First-principles data

formula & space group & case & theory & remark & result & measured \\
\hline
trigonal cesium zinc bismuth bromide CsZnBiBr6 & P-31c & - & PET-MAD-S 1.6 (machine-learned potential) & - & lowest optical phonon at the zone centre (negative if imaginary) 17.41 cm⁻¹ & - \\
tetragonal intermetallic Ba5Sn & P4/mmm & at the lattice parameters of Ba5Ga & HSEsol & doubtful & density of states within about 0.2 eV of the Fermi level 1.084 states/eV per atom & - \\
rhombohedral intermetallic Nb3Ru4Sn & R-3m & - & DFT (PBEsol) & - & lowest optical phonon at the zone centre (negative if imaginary) 24.77 cm⁻¹ & - \\
trigonal intermetallic Zn3PrBi2 & P-3m1 & (0001)-plane biaxial strain: +2.4% & HSE06 hybrid DFT & - & net magnetic moment 0.35 μB per atom & - \\
monoclinic zirconium ruthenium silicide Zr3RuSi3 & C2/m & - & r2SCAN meta-GGA & - & calculated band gap 0.00 eV & - \\
D03 Fe3Ge & - & +0.5% [111] uniaxial strain & MS2 & - & density of states within about 0.2 eV of the Fermi level 0.856 states/eV per atom; mean Fermi velocity 3.222 10⁵ m/s; spin polarisation near the Fermi level -30.18 %; largest spin moment on one atom 2.413 μB; energy relative to the unstrained cell 0.651 meV/atom; uniaxial stress, positive in tension 0.602 GPa & unstrained Fe3Ge (Pm-3m): ordered moment 2.2 μB (for Fe, magnetization and Mossbauer spectroscopy) \\
orthorhombic intermetallic TaBi2 & Pnma & - & BEEF-vdW & - & density of states within about 0.4 eV of the Fermi level 0.736 states/eV per atom & - \\
cubic intermetallic Y2AuMg & Fm-3m & +2% biaxial strain parallel to (111), zero out-of-plane strain & DFT (PBEsol) & - & density of states within about 0.2 eV of the Fermi level 0.875 states/eV per atom; mean Fermi velocity 3.271 10⁵ m/s; energy relative to the unstrained cell 8.500 meV/atom; mean in-plane stress, positive in tension 2.788 GPa & - \\
cubic chromium germanide Cr7Ge & Pm-3 & - & HISS & - & volume 11.3 Å³ per atom & - \\
Sc2AuTl & P4/mmm & - & r2SCAN meta-GGA & - & volume 21.2 Å³ per atom & - \\
tetragonal intermetallic Y12AlSn3 & P4/mmm & - & r2SCAN meta-GGA & - & lattice constant a 4.822 Å; lattice constant c 19.28 Å; density 5.371 g/cm³; mean distance to the nearest neighbour 3.395 Å & - \\
monoclinic C10H4Br2N4S4 & P21/c & at 2 gigapascals & r2SCAN+D3(BJ) & without LO-TO splitting & highest zone-center phonon frequency 3250 cm⁻¹ & - \\
monoclinic ordered WS0.75Se1.25 & Pm & (001)-plane biaxial strain: +0.8% & DFT-LDA & - & calculated smallest direct gap 1.310 eV & - \\
hexagonal intermetallic W3Co2Al3 & P-62m & - & HSE06 hybrid DFT & - & density of states within about 0.2 eV of the Fermi level 0.393 states/eV per atom & - \\
orthorhombic GeO4Pb2 & Pnma & - & r2SCAN meta-GGA & - & volume 16.4 Å³ per atom & - \\
stannite-type Cu2GeSe4Zn & - & +3% [110] uniaxial strain & BLYP & - & calculated band gap 0.00 eV & unstrained Cu2GeSe4Zn (phase not stated): band gap 1.6 eV (direct) \\
Ti2NiCd5 & I4/mmm & - & HSE06 hybrid DFT & - & density of states within about 0.2 eV of the Fermi level 0.552 states/eV per atom & - \\
triclinic C20H20F6O4PS12 & P-1 & at 6 gigapascals & rVV10 & - & density of states within about 0.4 eV of the Fermi level 0.055 states/eV per atom & - \\
rhombohedral titanium vanadium nitride TiVN2 & R-3m & (0001)-plane biaxial strain: -0.75% & TM & - & density of states within about 0.2 eV of the Fermi level 0.573 states/eV per atom & - \\
cubic intermetallic Pd2CuSn & Fm-3m & - & r2SCAN meta-GGA & - & formation energy -0.39 eV per atom & - \\
Ta2CSeTe & P3m1 & - & BEEF-vdW & without LO-TO splitting & highest zone-center phonon frequency 566 cm⁻¹ & - \\
tetragonal cobalt germanide CoGe2 & P42/mnm & (001)-plane biaxial strain: +2% & r2SCAN meta-GGA & - & strain normal to the (001) plane -2.070 % & - \\
tetragonal strontium copper sulfide SrCu2S2 & I4/mmm & - & rMGGAC & - & mean electron effective mass 0.33 electron masses & - \\
tetragonal intermetallic Ni2InSn3 & P42/mcm & - & BEEF-vdW & doubtful: it includes the strain energy of another functional's geometry & formation energy -0.13 eV per atom & - \\